{"compound": "cubic Ba2ZrSnO6", "space_group": "Fm-3m", "method": "vdW-DF3-opt1", "maximum zone-centre vibrational frequency of the computational cell [cm⁻¹]": 772.5}
{"compound": "rhombohedral ordered Sn0.875Si0.125", "space_group": "R3m", "method": "PET-OMAD-S (machine-learned potential)", "remark": "without LO-TO splitting", "maximum zone-center phonon frequency (no LO-TO splitting) [cm⁻¹]": 309}
{"compound": "Sn3Si6C", "space_group": "Imm2", "system": "+3% biaxial strain in the (001) plane, other dimensions held", "method": "PET-OMat-S (machine-learned potential)", "lowest Γ-point phonon frequency excluding acoustic modes (imaginary reported as negative) [cm⁻¹]": -131.1}
{"compound": "C2F6O3", "space_group": "P-1", "system": "at 1.5 GPa", "lab value": "C2F6O3 (P-1) at ambient pressure: volume = 12.73 Å³/atom (diffraction)", "method": "rVV10", "average volume per atom [Å^3/atom]": 11.0}
{"compound": "tetragonal Zn5InGe", "space_group": "P4/mmm", "method": "PBEsol", "electronic DOS in a window of about ±0.2 eV centered on the Fermi energy [states/eV per atom]": 0.335}
{"compound": "orthorhombic ordered BaMg0.5Cd1.5Ge2", "space_group": "C222", "system": "-1% biaxial strain in the (001) plane", "method": "r2SCAN", "longest Mg–neighbour distance in the first coordination sphere [angstrom]": 2.754, "strain perpendicular to the (001) plane [%]": 0.817}
{"compound": "InGa3Sb2As2", "space_group": "P3m1", "method": "revTPSS", "remark": "doubtful: it includes the strain energy of another functional's geometry", "heat of formation [eV/atom]": -0.14}
{"compound": "tetragonal ordered Mg0.75Zn0.25Pt", "space_group": "I4/mmm", "method": "r2SCAN", "unit-cell parameter a [angstrom]": 4.139, "c lattice constant [angstrom]": 14.09, "ρ [g/cm^3]": 12.64, "mean nearest-neighbor separation [angstrom]": 2.705}
{"compound": "tetragonal NaBaSeF", "space_group": "P4/nmm", "method": "r2SCAN", "ρ [g/cm^3]": 4.418, "mean nearest-neighbor separation [angstrom]": 2.765, "unit-cell parameter a [angstrom]": 4.437, "c lattice constant [angstrom]": 9.861, "mean distance between the selenium site and the 4 closest atoms [angstrom]": 2.876}
{"compound": "CsRbLi2Zn2S4", "space_group": "C2", "method": "optB88-vdW", "heat of formation [eV/atom]": -1.28}
{"compound": "monoclinic Ga2STe2", "space_group": "Cc", "method": "PBEsol", "Debye temperature from elastic wave velocities [K]": 205.1}
{"compound": "trigonal YMn2O6", "space_group": "P-31m", "method": "SevenNet-0 (machine-learned potential)", "remark": "without LO-TO splitting", "maximum zone-center phonon frequency (no LO-TO splitting) [cm⁻¹]": 660}